DFT results

## CaIn$_{2}$Si$_{2}$ [P4mm], (001) plane strained biaxially by +2%
AM05 results
V/N: 28.0 Å³ per atom

## ZrCl$_{4}$ [P2/c], 1.5 GPa
r²SCAN+D3(BJ) results
V/N: 25.1 Å³ per atom
measured: ZrCl4 (P2/c) at ambient pressure: volume 27.82 Å³/atom (diffraction)

## MnCo$_{3}$PbGe$_{3}$ [R3]
DFT (PBEsol) results
V/N: 13.7 Å³ per atom

## GaAlSb2 [Cm], -2% biaxial strain in the (001) plane
PET-OMAD-S (machine-learned potential) results
V/N: 22.3 Å³ per atom

## PtNiSi$_{2}$ [Pmc2$_{1}$], 15 GPa
optB86b-vdW results
V/N: 12.7 Å³ per atom

## CoZn [P$\bar{6}$m2], (0001) plane strained biaxially by +1.5%
DFT (PBE) results
V/N: 12.5 Å³ per atom

## ZrTiSi$_{2}$ [Pmn2$_{1}$], (001) plane strained biaxially by -0.5%
MACE-MPA-0 (machine-learned potential) results
V/N: 16.1 Å³ per atom

## PtPdSi [Pm], (001) plane strained biaxially by +1.5%
SevenNet-l3i5 (machine-learned potential) results
V/N: 14.8 Å³ per atom

## Hf$_{4}$CN$_{2}$ [I$\bar{4}$m2], -2.25% [110] uniaxial strain
PET-OMat-S (machine-learned potential) results
V/N: 13.4 Å³ per atom

## In$_{8}$P$_{5}$As$_{3}$ [Pm], +0.8% [100] uniaxial strain
GFN1-xTB (tight binding) results
V/N: 27.2 Å³ per atom

## Al, initial space group R$\bar{3}$m
EAM (force field) results
V/N: 16.6 Å³ per atom
measured: volume 16.41 Å³/atom (diffraction)

## Co$_{4}$GeSi$_{3}$ [R3]
DFT-LDA results
V/N: 10.7 Å³ per atom

## Co$_{4}$InTl [P$\bar{6}$m2], 4 GPa
DFT-LDA results
V/N: 13.0 Å³ per atom

## Hf$_{3}$Ge [Pm$\bar{3}$n]
PET-OMat-S (machine-learned potential) results
V/N: 20.1 Å³ per atom

## HfW2MoN4 [P-3m1]
MACE-MPA-0 (machine-learned potential) results
V/N: 10.6 Å³ per atom

## PdSe [Fm$\bar{3}$m]
SevenNet-l3i5 (machine-learned potential) results
V/N: 18.9 Å³ per atom
measured: PdSe (P42/mbc): volume 19.50 Å³/atom (153 K, diffraction)